Computed values

When dicalcium cuprate (space group #71) is calculated with rSCAN, the calculated band gap is 0.00 eV. When it is measured, the band gap is 1.7 eV (electron spectroscopy).
We ran PBE+D3(BJ) on nickel ditelluride (space group #205) and found that its calculated band gap is 0.00 eV. When NiTe2 (P-3m1) is measured, the band gap is 0 eV (a metal, no gap).
When GeSnO<sub>4</sub> (space group #216) is calculated with PBE0, the calculated band gap is 4.64 eV.
We ran PBE+D3 on BaCuB<sub>2</sub>O<sub>5</sub> (space group #5) (under biaxial strain of +4.5% in the (001) plane) and found that its calculated band gap is 1.94 eV.